LiAlW2O8 in P2 | r²SCAN | ΔHf: -2.6 eV/atom
LaRhSb in Pnma | r²SCAN | density ρ: 8.55 g/cm³ | E_coh: 5.06 eV/atom | DOS at the Fermi level: 0.757 per eV per atom
KAgO2 in Cmcm, no. 63 | r²SCAN+rVV10 | theoretical energy gap: 1.3 eV
Cs4PtI2 in Pbam, no. 55 | GGA-PBE | mean atomic volume: 58 Å³ per atom
Pb2O(SO4) in C2/m, no. 12 | r²SCAN+rVV10 | mean atomic volume: 15 Å³ per atom; vs measured: volume 15.61 Å³/atom (diffraction)
Na2S in P63/mmc, no. 194 | r²SCAN+rVV10 | mean atomic volume: 20 Å³ per atom; vs measured: Na2S (Fm-3m): volume 23.39 Å³/atom (diffraction)
Mn2NiGa in Pmma | r²SCAN+rVV10 | density ρ: 7.64 g/cm³ | E_coh: 3.91 eV/atom | DOS at the Fermi level: 0.48 per eV per atom
monoclinic KClO3 in P21/m, no. 11 | vdW-DF-cx | ΔHf: -0.8 eV/atom; vs measured: formation enthalpy -397.7 kJ/mol, or -0.8244 eV/atom (298.15 K, National Bureau of Standards evaluation of thermochemical measurements)
half-Heusler HfPtGe in F-43m | HSE | theoretical direct band gap: 1.98 eV
NaBaTiNbO6 in F-43m | r²SCAN | ΔHf: -3.0 eV/atom
Ta2NiBe2 in P4/mbm, no. 127 | DFT-LDA | ΔHf: -0.2 eV/atom
TaIr in Cmcm, no. 63 | GGA-PBE | mean atomic volume: 17 Å³ per atom; vs measured: TaIr (Pmma): volume 15.47 Å³/atom (diffraction)
Os2TiGe in Fm-3m, no. 225 | r²SCAN | density ρ: 14.77 g/cm³ | E_hull (compound itself excluded from the hull): 2 meV/atom | E_coh: 6.63 eV/atom
Mn2InO4 in Imma, no. 74 | r²SCAN+rVV10 | energy gain of the FM state over the most stable alternative spin configuration: -45 meV per magnetic atom
LiCuIn2Te4 in I-4, no. 82 | r²SCAN+rVV10 | ΔHf: -0.5 eV/atom
Ag2GeS3 in Cmc21, no. 36 | r²SCAN, of the electrons alone, at long wavelengths | refractive index n: 2.680 | birefringence magnitude: 0.146